{"compound": "InAlWO6", "space_group": "P-31c", "system": "+1% biaxial strain in the (0001) plane", "method": "MACE-MPA-0 (machine-learned potential)", "average volume per atom [Å³/atom]": 12}
{"compound": "FrMgI3", "space_group": "P63/mmc", "method": "SCAN", "average volume per atom [Å³/atom]": 42}
{"compound": "Cr4N", "space_group": "Cmmm", "system": "at 2.5 GPa", "method": "DFT-r2SCAN", "average volume per atom [Å³/atom]": 10}
{"compound": "Cu3PSe4", "space_group": "P-43m", "system": "+0.5% biaxial strain in the (001) plane", "method": "DFT-HSE06", "average volume per atom [Å³/atom]": 21, "experiment": "unstrained Cu3PSe4 (Pmn21): volume = 20.45 Å³/atom (diffraction)"}
{"compound": "ordered Zr0.5Ti0.5Ni3", "space_group": "Cmmm", "method": "DFT-r2SCAN", "average volume per atom [Å³/atom]": 12}
{"compound": "wurtzite BeO", "space_group": "P63mc", "system": "-1.5% uniaxial strain along [0001]", "method": "DFT-PBEsol", "average volume per atom [Å³/atom]": 7, "experiment": "unstrained BeO (P63mc): volume = 6.90 Å³/atom (diffraction)"}
{"compound": "ordered Cd0.2Mg0.8O", "space_group": "I-4m2", "method": "DFT-PBEsol", "average volume per atom [Å³/atom]": 13}
{"compound": "Y4N2O3", "space_group": "C2/m", "method": "MACE-MPA-0 (machine-learned potential)", "average volume per atom [Å³/atom]": 16}
{"compound": "IrPt3Rh4", "space_group": "R-3m", "method": "r²SCAN+SOC", "average volume per atom [Å³/atom]": 14}
{"compound": "BaNiZnAs2", "space_group": "I-4m2", "method": "DFT-PBEsol", "average volume per atom [Å³/atom]": 20}
{"compound": "β-TeO3", "system": "-0.8% biaxial strain in the (10-10) plane", "method": "DFT-r2SCAN", "average volume per atom [Å³/atom]": 11, "experiment": "unstrained TeO3 (R-3c): volume = 11.35 Å³/atom (diffraction)"}
{"compound": "LiBa2CuO4", "space_group": "P4/mmm", "method": "SevenNet-l3i5 (machine-learned potential)", "average volume per atom [Å³/atom]": 16}
{"compound": "Na2AgAuTe2", "space_group": "P-6m2", "method": "DFT-PBEsol", "average volume per atom [Å³/atom]": 26}
{"compound": "SrTiF5", "space_group": "C2/c", "system": "at 6 GPa", "method": "PET-OMat-S (machine-learned potential)", "average volume per atom [Å³/atom]": 14}
{"compound": "CuZnAs", "space_group": "P63mc", "method": "DFT (LDA)", "average volume per atom [Å³/atom]": 17}
{"compound": "Ti3MoSi2", "space_group": "Fmm2", "method": "DFT-r2SCAN", "average volume per atom [Å³/atom]": 15}
{"compound": "β-AuSe", "space_group": "C2/m", "method": "optB88-vdW", "average volume per atom [Å³/atom]": 24, "experiment": "volume = 23.02 Å³/atom (diffraction)"}
{"compound": "Mg2Zn3Al", "space_group": "R-3m", "method": "r²SCAN+D3(BJ)", "average volume per atom [Å³/atom]": 16}
{"compound": "InMnGaF6", "space_group": "P312", "system": "-1.5% biaxial strain in the (0001) plane", "method": "PBEsol0", "average volume per atom [Å³/atom]": 16}
{"compound": "TlSrSCl", "space_group": "R3m", "method": "PET-OMat-S (machine-learned potential)", "average volume per atom [Å³/atom]": 32}
{"compound": "Cs2Na2STe", "space_group": "P4mm", "method": "DFT-PBEsol", "average volume per atom [Å³/atom]": 34}
{"compound": "TiNb2Si2C5", "space_group": "R3m", "method": "HISS", "average volume per atom [Å³/atom]": 12}
{"compound": "LaRhGa3", "space_group": "Fmm2", "method": "PET-OMAD-S (machine-learned potential)", "average volume per atom [Å³/atom]": 19}
{"compound": "Ba4ZnCd", "space_group": "Cmmm", "system": "-3% biaxial strain in the (001) plane", "method": "DFT-HSE06", "average volume per atom [Å³/atom]": 45}
{"compound": "Ga3InNAs3", "space_group": "Amm2", "method": "BEEF-vdW", "average volume per atom [Å³/atom]": 22}
{"compound": "Cr2Mn3Al", "space_group": "P4/mmm", "method": "HSEsol", "average volume per atom [Å³/atom]": 11}
{"compound": "ScInTe2", "space_group": "R-3m", "method": "PET-OMAD-S (machine-learned potential)", "average volume per atom [Å³/atom]": 29}
{"compound": "rutile WO2", "method": "DFT-PBEsol", "average volume per atom [Å³/atom]": 11, "experiment": "WO2 (P21/c): volume = 11.09 Å³/atom (diffraction)"}
{"compound": "CaLuNO", "space_group": "Pmma", "method": "SevenNet-l3i5 (machine-learned potential)", "average volume per atom [Å³/atom]": 16}
{"compound": "NaAlPoTe", "space_group": "Ima2", "method": "r²SCAN+D3(BJ)-ATM", "average volume per atom [Å³/atom]": 30}
{"compound": "HfTiPd", "space_group": "P4/nmm", "method": "vdW-DF3-opt2", "average volume per atom [Å³/atom]": 17}
{"compound": "IrPtGeSi", "space_group": "Pmn21", "method": "BEEF-vdW", "average volume per atom [Å³/atom]": 16}